DFT results

Task: estimate the r2SCAN+rVV10 result for Rb2Sb3 (Fmmm).
Answer: net magnetization 0.00 μ_B/atom

Q: What does GGA-PBE give for orthorhombic Li2CrMoF8 (No. 65)?
A: The net magnetization is 0.00 μ_B/atom.

Q: What does r²SCAN give for hexagonal InCrSe2 (No. 194) (remark: the magnetic order is undecided)?
A: The net magnetization is 0.76 μ_B/atom.

Q: What does r²SCAN give for monoclinic BaMnCr2O8 (No. 12)?
A: The heat of formation is -2.27 eV atom⁻¹.

Q: What does r2SCAN linear response, Monte Carlo give for tetragonal sodium iron arsenide (NaFeAs) (No. 129)?
A: The AFM transition temperature T_N from linear-response J_ij is 166 K.
In experiments on it, the Néel temperature is 42 K (in an orthorhombic phase that forms below 56 K, by neutron diffraction, on single crystals).

Task: estimate the GGA-PBEsol result for SrZrAsH (P4/nmm).
Answer: mass density 5.19 g/cc and electronic density of states at the Fermi level N(E_F) 0.50 per eV per atom

Task: estimate the r²SCAN result for trigonal RbAg3S2 (No. 164).
Answer: mass density 4.52 g/cc, energy relative to competing phases 3 meV atom⁻¹ and energy of cohesion 3.04 eV atom⁻¹

Task: estimate the r²SCAN result for hexagonal ScCrC2 (No. 194).
Answer: shear modulus of elasticity 138.6 GPa and tensile modulus 334 GPa